First-principles data

Crystal  Space group  Case  Functional  Remark  Result  experimental value
Sn$_2$SiGeC$_4$  P$\bar{4}$m2  -  DFT-PBE  -  calculated largest spacing between adjacent energy levels near the Fermi level 1.213 eV; calculated energy gap between occupied and unoccupied states 1.213 eV  -
lonsdaleite (C)  P63/mmc  neutral F interstitial, 72-atom cell  AM05  doubtful: the moment doesn't fit the electron count, so bands are partly filled on this k-mesh  calculated largest spacing between adjacent energy levels near the Fermi level 2.817 eV; calculated energy gap between occupied and unoccupied states 0.000 eV  undoped C (diamond): band gap = 5.47 eV (near room temperature)
WSeTe  -  nanosheet  DFT-PBE  -  calculated largest spacing between adjacent energy levels near the Fermi level 1.319 eV; calculated energy gap between occupied and unoccupied states 1.319 eV  -
SnSeS  Imma  neutral S-on-Se antisite, 24-atom cell  HSE06@PBE  -  calculated largest spacing between adjacent energy levels near the Fermi level 1.166 eV; calculated energy gap between occupied and unoccupied states 1.166 eV  SnSeS (alloy, P-3m1): band gap = 1.59 eV (nanostructure, diffuse reflectance)
titanium orthosilicate  P$\bar{6}$m2  -  hybrid DFT (HSE06)  -  calculated largest spacing between adjacent energy levels near the Fermi level 5.519 eV; calculated energy gap between occupied and unoccupied states 5.519 eV  -
γ-copper monoiodide  -  -  DFT-PBEsol  -  calculated largest spacing between adjacent energy levels near the Fermi level 1.168 eV; calculated energy gap between occupied and unoccupied states 1.168 eV  band gap = 3.12 eV (zincblende, 4 K, exciton absorption series)
GaAlPAs  R3m  neutral As-on-Al antisite (AsAl), 28-atom cell  DFT-PBEsol  -  calculated largest spacing between adjacent energy levels near the Fermi level 0.825 eV; calculated energy gap between occupied and unoccupied states 0.215 eV  -
ordered Sn$_{0.5}$Si$_{0.5}$O$_2$  P2  Sb atom occupying a Sn lattice site (SbSn) (site 2 of 2), 1 in 6  HSE06@PBE  -  calculated largest spacing between adjacent energy levels near the Fermi level 1.957 eV; calculated energy gap between occupied and unoccupied states 1.475 eV; cell spin magnetic moment 1 Bohr magnetons; maximum spin magnetic moment on a single atom 0.176 Bohr magnetons  -
Ga$_3$AlP$_2$As$_2$  P3m1  neutral Ga vacancy (VGa) (site 3 of 3), 32-atom cell  hybrid DFT (HSE06)  -  calculated largest spacing between adjacent energy levels near the Fermi level 1.474 eV; calculated energy gap between occupied and unoccupied states 0.000 eV  -
ordered inverse spinel dizinc titanate  -  Al atom occupying a Zn lattice site (AlZn) (4-fold site), 1 in 8  hybrid DFT (HSE06)  -  calculated largest spacing between adjacent energy levels near the Fermi level 2.907 eV; calculated energy gap between occupied and unoccupied states 0.949 eV  undoped Zn2TiO4 (cubic inverse spinel, Fd-3m): optical gap = 3.56 eV (direct Tauc plot, phase assigned within multiphase powder, diffuse reflectance Tauc plot)
GeSi3  P-4m2  neutral Ge-on-Si antisite (next to 4 Si), 32-atom cell  PBE0@PBE  -  calculated largest spacing between adjacent energy levels near the Fermi level 1.520 eV; calculated energy gap between occupied and unoccupied states 1.520 eV  -
YScGa$_4$N$_6$  Cm  -  hybrid DFT (HSE06)  -  calculated largest spacing between adjacent energy levels near the Fermi level 3.962 eV; calculated energy gap between occupied and unoccupied states 3.962 eV  -
Sc$_2$GaAlO$_6$  R3  -  DFT-PBE  -  calculated largest spacing between adjacent energy levels near the Fermi level 4.541 eV; calculated energy gap between occupied and unoccupied states 4.541 eV  -
SrAlSnH  P3m1  -  DFT-PBEsol  -  calculated largest spacing between adjacent energy levels near the Fermi level 0.650 eV; calculated energy gap between occupied and unoccupied states 0.650 eV  -
ordered AlP$_{0.5}$As$_{0.5}$  R3m  neutral Al-on-P antisite (AlP), under +1% of biaxial strain in the (0001) plane ({111} on the underlying cubic axes), 64-atom cell  PBE+D3(BJ)  -  calculated largest spacing between adjacent energy levels near the Fermi level 0.472 eV; calculated energy gap between occupied and unoccupied states 0.000 eV  -
ordered CdS$_{0.2}$Se$_{0.8}$  Imm2  neutral Li interstitial defect (Li$_{\mathrm{i}}$), 30-atom cell  DFT-PBE  -  calculated largest spacing between adjacent energy levels near the Fermi level 0.558 eV; calculated energy gap between occupied and unoccupied states 0.000 eV  -